Benchmark for CrB-type PrGa

### Volume
| source | value | notes |
|---|---|---|
| r²SCAN | 26.97 Å³/atom | calculated |
| lab | 26.45 Å³/atom | diffraction |